{"formula": "Bi₇Ta₃O₁₈", "sg": "C2/m", "case": "mobile electrons", "xc": "r²SCAN + spin-orbit coupling", "Seebeck coefficient S at T = 900 K and doping concentration 1e+18 cm⁻³ [μV K⁻¹]": -712, "Seebeck coefficient S at T = 900 K and doping concentration 1e+19 cm⁻³ [μV K⁻¹]": -513, "Seebeck coefficient S at T = 900 K and doping concentration 1e+20 cm⁻³ [μV K⁻¹]": -315, "Seebeck coefficient S at T = 900 K and doping concentration 1e+21 cm⁻³ [μV K⁻¹]": -119}
{"formula": "FeSi₄P₄", "sg": "P1", "xc": "r2SCAN", "remark": "signs depend on the cell's orientation", "bare electronic contribution to r22 [pm/V]": 0.64, "bare electronic contribution to r11 [pm/V]": 0.49, "bare electronic contribution to r12 [pm/V]": 0.22, "bare electronic contribution to r32 [pm/V]": 0.14, "bare electronic contribution to r33 [pm/V]": 0.29, "bare electronic contribution to r23 [pm/V]": 0.21}
{"formula": "CaZnTi2O6", "sg": "C2/c", "xc": "r2SCAN", "u_rms(Ti) along a at 298 K [Å]": 0.077, "rms displacement of Ti along the b axis at 298 K [Å]": 0.079, "u_rms of Ti along c at 298 K [Å]": 0.069, "u_rms(O) along a at 298 K [Å]": 0.097, "rms displacement of O along the b axis at 298 K [Å]": 0.103, "u_rms of O along c at 298 K [Å]": 0.092}
{"formula": "NaEr(SO₄)₂", "sg": "P2₁/m", "xc": "r2SCAN", "Fröhlich α (electrons)": 7.92, "Fröhlich α (holes)": 11.7, "average LO phonon energy [meV]": 50}
{"formula": "Li₂MnF₅", "sg": "C2/c", "xc": "r²SCAN+U and HSE06", "strongest IR peak position [cm-1]": 561, "maximum IR mode intensity [km/mol]": 350, "combined IR intensity of all vibrational modes [km/mol]": 2505, "largest ωLO among the polar modes [cm-1]": 699}
{"formula": "InSbSe₃", "sg": "Cmc2₁", "case": "mobile electrons", "xc": "r²SCAN + spin-orbit coupling", "remark": "The undoped crystal's own electrons and holes change the coefficient by 10 μV/K or more up to 10¹⁸ per cm³ at 600 K and up to 10¹⁹ at 900 K, and the second set's often at heavier doping and lower temperature too. Those values hang on the gap, and on giving electrons and holes the same relaxation time. r2SCAN usually makes a gap too narrow. HSE06 gives these bands a gap of 0.58 eV", "largest ratio of power factor to scattering time at room temperature with a thermopower of at least 100 μV/K in magnitude [×10¹⁰ W/(m K² s)]": 3.1, "largest ratio of power factor to scattering time at 600 K with a thermopower of at least 100 μV/K in magnitude [×10¹⁰ W/(m K² s)]": 13}
{"formula": "PrCdSbO", "sg": "P4/nmm", "xc": "r2SCAN", "mh* (Fröhlich model) [m_0]": 0.61, "electron Fröhlich mass [m_0]": 1.5}
{"formula": "BaW2TeO9", "sg": "P21", "case": "at 600 K", "xc": "r2SCAN", "lattice contribution to the thermal conductivity parallel to a [W m-1 K-1]": 0.93, "κ_lat (b axis) [W m-1 K-1]": 1.1, "LTC along the c-axis [W m-1 K-1]": 0.77}
{"formula": "BaYAuTe₂Se", "sg": "Cmcm", "xc": "r²SCAN + spin-orbit coupling", "remark": "The undoped crystal's own electrons and holes change the coefficient by 10 μV/K or more up to 10¹⁸ per cm³ at 900 K, and the second set's often at heavier doping and lower temperature too. Those values hang on the gap, and on giving electrons and holes the same relaxation time. r2SCAN usually makes a gap too narrow. HSE06 gives these bands a gap of 1.18 eV", "Seebeck tensor component Saa at 600 K without doping [μV K⁻¹]": 115, "Seebeck tensor component Saa at 900 K without doping [μV K⁻¹]": -17, "undoped thermopower at 600 K with ∇T along b [μV K⁻¹]": 271, "undoped thermopower at 900 K with ∇T along b [μV K⁻¹]": 208, "intrinsic c-axis thermopower at 600 K [μV K⁻¹]": 97, "intrinsic c-axis thermopower at 900 K [μV K⁻¹]": 105}
{"formula": "MnN₂F₂", "sg": "C2/m", "xc": "r²SCAN+rVV10", "maximum phonon frequency [cm-1]": 2409}
{"formula": "MgZnF₄", "sg": "Pnc2", "case": "evaluated at temperature T = 600 K", "xc": "r2SCAN", "heat-carrier mean free path (median) [nm]": 9.3, "v_median of heat-carrying phonons [km s⁻¹]": 3.0, "τ_median of heat-conducting phonons [ps]": 2.7}
{"formula": "FeSi-type PdAl", "xc": "r²SCAN + spin-orbit coupling", "remark": "The undoped crystal's own electrons and holes change the coefficient by 10 μV/K or more up to 10²¹ per cm³ at 300 K, up to 10²¹ at 600 K and up to 10²¹ at 900 K, and the second set's often at heavier doping and lower temperature too. Those values hang on the overlap, and on giving electrons and holes the same relaxation time. HSE06 gives these bands no gap", "ratio of electrical conductivity to relaxation time at room temperature without doping [×10¹⁸ per Ω m s]": 350, "ratio of electrical conductivity to relaxation time at 600 K without doping [×10¹⁸ per Ω m s]": 350, "ratio of electrical conductivity to relaxation time at 900 K without doping [×10¹⁸ per Ω m s]": 350}
{"formula": "Ni₂TiAl", "sg": "Fm-3m", "experiment": "Debye temperature = 411 K (calorimetric, low-temperature specific heat)", "xc": "r2SCAN", "maximum phonon frequency [cm-1]": 358, "phonon band centre [cm-1]": 206, "Debye temperature θD from the average phonon frequency [K]": 395, "largest phonon DOS gap [cm-1]": 43, "zero-point vibrational energy [meV atom⁻¹]": 38.3, "heat capacity per unit mass at constant volume and 298 K [J/g·K]": 0.473}
{"formula": "Te2Se", "sg": "P63mc", "xc": "r²SCAN + spin-orbit coupling", "remark": "The undoped crystal's own electrons and holes change the coefficient by 10 μV/K or more up to 10¹⁹ per cm³ at 600 K and up to 10²⁰ at 900 K, and the second set's often at heavier doping and lower temperature too. Those values, of which some even have their sign reversed, hang on the gap, and on giving electrons and holes the same relaxation time. r2SCAN usually makes a gap too narrow. HSE06 gives these bands a gap of 0.41 eV", "ratio of electrical conductivity to relaxation time at room temperature without doping [×10¹⁸ per Ω m s]": 0.0061, "ratio of electrical conductivity to relaxation time at 600 K without doping [×10¹⁸ per Ω m s]": 0.37, "ratio of electrical conductivity to relaxation time at 900 K without doping [×10¹⁸ per Ω m s]": 1.9}
{"formula": "pyrochlore samarium dititanate", "xc": "r2SCAN", "formation energy per atom [eV atom⁻¹]": -3.60}
{"formula": "Cu₂ZrTeS₂", "sg": "C2/m", "xc": "HSE06 + spin-orbit coupling", "ratio of electrical conductivity to relaxation time at room temperature without doping [×10¹⁸ per Ω m s]": 7.3e-06, "ratio of electrical conductivity to relaxation time at 600 K without doping [×10¹⁸ per Ω m s]": 0.011, "ratio of electrical conductivity to relaxation time at 900 K without doping [×10¹⁸ per Ω m s]": 0.16}